HfSiSe (P4/nmm), on the lattice of HfSiS; DFT (LDA); electronic DOS in a window of about ±0.2 eV centered on the Fermi energy 0.146 states/eV per atom
calcium carbide (I4/mmm); MACE-MPA-0 (machine-learned potential); single-crystal elastic constant C44 4.88 GPa; Voigt-Reuss-Hill Poisson ratio ν_VRH 0.350
alpha-NaFeO2-type potassium bismuth sulfide, lattice fixed to that of TlBiS₂; GW (G0W0 from PBEsol); theoretical bandgap 2.20 eV; vs experiment: unstrained KBiS2 (R-3m): band gap = 1.55 eV (powder, diffuse reflectance)
LiMgPtSn (F-43m); DFT-PBEsol; formation energy -0.69 eV per atom
rock-salt MgSe (Fm-3m), +1.5% uniaxial strain along [110]; HSE06@PBE; theoretical bandgap 2.57 eV; vs experiment: unstrained MgSe (zincblende, F-43m): band gap = 4.0 eV
ordered Mg₀.₅Zn₀.₅Se (P3m1); HSE06@PBE; theoretical bandgap 2.65 eV
delafossite LaCuO2 (R-3m); PET-OMAD-S (machine-learned potential); bulk modulus B0 115 GPa; vs experiment: bulk modulus = 154 GPa (delafossite, rhombohedral, powder, high-pressure XRD)
NiAs-type SnCu, under 2 GPa pressure; DFT-PBEsol; electronic DOS in a window of about ±0.2 eV centered on the Fermi energy 0.305 states/eV per atom; ⟨vF⟩ 11.41 10⁵ m/s; unscreened plasma energy averaged over polarisation directions 8.300 eV; intraband plasma energy for polarisation parallel to the basal plane 8.627 eV; unscreened plasma frequency along c 7.603 eV; direction-averaged ρλ 8.866 10⁻¹⁶ Ω m²
fluorite-type LuH2 (Fm-3m), +2.25% biaxial strain in the (001) plane; DFT-r2SCAN; electronic DOS in a window of about ±0.2 eV centered on the Fermi energy 0.185 states/eV per atom; ⟨vF⟩ 7.593 10⁵ m/s; unscreened plasma energy averaged over polarisation directions 5.196 eV; intraband plasma energy for polarisation parallel to the basal plane 5.228 eV; unscreened plasma frequency along c 5.131 eV; direction-averaged ρλ 14.16 10⁻¹⁶ Ω m²
scheelite-type zirconium germanate; PET-OMAD-S (machine-learned potential); single-crystal elastic constant C44 73.63 GPa; Voigt-Reuss-Hill Poisson ratio ν_VRH 0.319; longitudinal acoustic velocity (polycrystalline average) 7.452 km/s; shear sound speed (polycrystalline) 3.840 km/s; Debye characteristic temperature from elastic data 586.7 K
strontium diboride (P6/mmm); DFT-PBE; electronic DOS in a window of about ±0.2 eV centered on the Fermi energy 0.507 states/eV per atom; ⟨vF⟩ 3.950 10⁵ m/s
O3-NaScO₂ (R3̄m); GLLB-SC; theoretical bandgap 7.31 eV
NiAs-type PtSb (P63/mmc); AM05; Debye characteristic temperature from elastic data 189.2 K
ordered Sn₀.₅Ge₀.₅O₂ (I4̄m2); DFT-PBEsol; lattice parameter a 3.878 angstrom; unit cell dimension c 9.705 angstrom; D_calc 5.811 g cm⁻³; average nearest-neighbor distance 1.925 angstrom; shortest Ge–neighbor distance in the first coordination shell 1.865 angstrom; largest Ge–ligand distance in the first coordination shell 1.968 angstrom
calcium fluoride (Fm3̄m), under 2 GPa pressure; PBE+D3(BJ); me* 0.56 mₑ
RuIrAgCu (P3m1); DFT-r2SCAN; electronic DOS in a window of about ±0.2 eV centered on the Fermi energy 0.740 states/eV per atom; ⟨vF⟩ 4.841 10⁵ m/s; unscreened plasma energy averaged over polarisation directions 6.289 eV; intraband plasma energy for polarisation parallel to the basal plane 6.835 eV; unscreened plasma frequency along c 5.022 eV; direction-averaged ρλ 7.303 10⁻¹⁶ Ω m²
potassium hydride (Fm3̄m); DFT-PBEsol; Voigt-Reuss-Hill Poisson ratio ν_VRH 0.199; longitudinal acoustic velocity (polycrystalline average) 4.425 km/s; shear sound speed (polycrystalline) 2.712 km/s; Debye characteristic temperature from elastic data 318.1 K
cubic cadmium selenide (F4̄3m), -0.8% strain applied along the [001] axis; DFT-PBEsol; volume per atom 28.2 Å³/atom; vs experiment: unstrained CdSe (P63mc): volume = 28.05 Å³/atom (diffraction)
InB₂N₃ (P3m1); DFT-PBEsol; Debye characteristic temperature from elastic data 705.2 K
ordered Ga₀.₅Al₀.₅Sb (C222); DFT-r2SCAN; volume per atom 23.5 Å³/atom
D022 niobium trialuminide; DFT-r2SCAN; volume per atom 15.8 Å³/atom
zinc-blende CdS (F-43m), at 2 GPa; PET-MAD-S 1.6 (machine-learned potential); volume per atom 24.6 Å³/atom; vs experiment: CdS (F-43m) at ambient pressure: volume = 24.81 Å³/atom (diffraction)
SiSn (Imm2); DFT-PBEsol; D_calc 4.301 g cm⁻³; average nearest-neighbor distance 2.477 angstrom; lattice parameter a 4.237 angstrom; unit cell dimension b 7.328 angstrom; unit cell dimension c 7.300 angstrom; avg. NN distance at the Sn site (4 neighbors) 2.660 angstrom
AlB2N3 (I-4m2), +1% biaxial strain in the (100) plane, other dimensions held; DFT-PBEsol; energy relative to the unstrained structure 3.517 meV/atom; mean in-plane stress σ∥ (positive = tensile) 7.754 GPa